Sc2HfTe4 [Cmmm]; vdW-DF2; heat of formation: -0.98 eV atom⁻¹
Ba2BiSbO6 [C2/m]; M06-SX; calculated E_gap: 3.24 eV
In2Au4AsBi [I4/mmm, no. 139]; AM05 (remark: doubtful); electronic density of states near the Fermi level (within about 0.2 eV): 0.473 states/eV per atom
Al3InP3Sb [Pmm2, no. 25]; r²SCAN; heat of formation: -0.49 eV atom⁻¹
Sn6Zr [Fm-3m, no. 225]; MS-PBEl; heat of formation: -0.12 eV atom⁻¹
MgF2 [Pa-3, no. 205]; PET-OMAD-S (machine-learned potential); elastic Debye temperature θD: 628.8 K; vs observed: MgF2 (tetragonal, P42/mnm): Debye temperature = 535 K (single crystal)
LaCu2BiO2Se2 [P4mm], +1.5% biaxial strain in the (100) plane; HSE06; lowest ω_opt(Γ) (< 0 if imaginary): 23.53 1/cm
Zn3Rh6NbHf2 [Immm, no. 71], uniaxial [010] strain of -1.5%; LDA; electronic density of states near the Fermi level (within about 0.4 eV): 0.464 states/eV per atom
Ru3TiAl2 [P-3m1]; AM05; electronic density of states near the Fermi level (within about 0.4 eV): 0.639 states/eV per atom; alloy formation enthalpy from the Pm-3m parent compounds RuAl and RuTi: -52.25 meV atom⁻¹
AlMnAgTe3 [Cm, no. 8]; HSE06 (remark: not the ground state); density: 5.031 g/cc; average nearest-neighbor distance: 2.662 Å; unit-cell edge length a: 14.80 Å; cell length b: 4.412 Å; lattice parameter c: 6.425 Å; interaxial angle β in the conventional cell: 115.7 degrees
CdPb4STe4 [R3m, no. 160]; r²SCAN (remark: doubtful); electron effective mass: 0.16 m_e
TiWTa2 [F-43m, no. 216]; PBEsol+DMFT; largest long-lived d-shell local moment in the paramagnetic state: 0.197 μ_B; largest instantaneous d-shell magnetic moment: 1.606 μ_B; QP mass enhancement: 1.060
A15 RhNb3, (001)-plane biaxial strain: +1.5%; PET-MAD-S 1.6 (machine-learned potential); strain-induced change in total energy: 8.740 meV atom⁻¹; ⟨σ∥⟩ (tension positive): 5.270 GPa
Ti2VGe6 [C222]; HSE06; electronic density of states near the Fermi level (within about 0.2 eV): 0.298 states/eV per atom
NbTa2Si3C6 [P3m1, no. 156]; GGA-PBEsol; lowest ω_opt(Γ) (< 0 if imaginary): 40.27 1/cm
FrAuS [Cmcm]; r²SCAN+D3(BJ); calculated E_gap: 2.06 eV
BiRb2SbO4 [C2, no. 5], uniaxial [100] strain of -1.5%; PBEsol+D3(BJ); calculated lowest direct bandgap: 2.007 eV
SrSe2 [C2/m, no. 12]; LDA; average volume per atom: 26.1 Å³ per atom
In2Zn2MgO6 [R3m, no. 160], (11-20)-plane biaxial strain: -2%; GGA-PBEsol (remark: without LO-TO splitting); maximum zone-center phonon frequency (no LO-TO splitting): 704 1/cm
TaNi [P4/nmm]; r²SCAN; heat of formation: -0.24 eV atom⁻¹
post-perovskite MgGeO3 [Cmcm, no. 63], (010)-plane biaxial strain: +2%; r²SCAN; lowest ω_opt(Γ) (< 0 if imaginary): 94.84 1/cm; ε∞ (isotropic average): 3.735; static refractive index n(0) averaged over directions: 1.933; vs observed: unstrained MgGeO3 (phase not stated): refractive index = 1.759 (at 589 nm, greatest principal value)
MoZrSe4 [P-6m2, no. 187], in the unit cell of TiMoSe4; r²SCAN+rVV10; electronic density of states near the Fermi level (within about 0.2 eV): 0.190 states/eV per atom
ZnSrO2 [P3121, no. 152]; HSE06; hole effective mass (harmonic mean over directions): 2.492 m_e; Hill shear modulus: 34.31 GPa; VRH-averaged elastic modulus E: 92.40 GPa; elastic stiffness coefficient c11: 153.7 GPa; elastic stiffness coefficient c12: 90.94 GPa; elastic stiffness coefficient c13: 70.63 GPa
tungstenite (WS2) [P63/mmc, no. 194], (0001)-plane biaxial strain: -0.75%; rev-vdW-DF2; average volume per atom: 17.8 Å³ per atom; vs observed: unstrained WS2 (P63/mmc): volume = 17.68 Å³/atom (diffraction)
KNaZn2P2 [P-3m1]; HSE06; calculated lowest direct bandgap: 1.846 eV
Al2Pd [Fm-3m, no. 225], applied [110]–[001] shear of +4.5%; r²SCAN (remark: without LO-TO splitting); maximum zone-center phonon frequency (no LO-TO splitting): 283 1/cm
SnCd2Se3S [Cm, no. 8]; GGA-PBEsol; average volume per atom: 28.0 Å³ per atom
BiLi3Te4 [Cmmm, no. 65]; r²SCAN; average volume per atom: 26.7 Å³ per atom
PbGe2Si2 [R3m, no. 160]; r²SCAN (remark: without LO-TO splitting); maximum zone-center phonon frequency (no LO-TO splitting): 379 1/cm
AlInN2 [P3m1, no. 156], ε = +1.6% along [1-100], all other strain components zero; HSE06; calculated E_gap: 2.03 eV; vs observed: Al0.5In0.5N (alloy, wurtzite, P63mc): optical gap = 2.56 eV (film, sputtered on sapphire, degenerate n-type 10^20-10^21 cm-3, Burstein-Moss shifted)
SnIn6ZnN8 [P-42m, no. 111]; GGA-PBEsol (remark: without LO-TO splitting); maximum zone-center phonon frequency (no LO-TO splitting): 617 1/cm
BP [P-6m2, no. 187], uniaxial [1-100] strain of -2%; rVV10; strain-induced change in total energy: 7.768 meV atom⁻¹; σ (uniaxial, tension positive): -7.497 GPa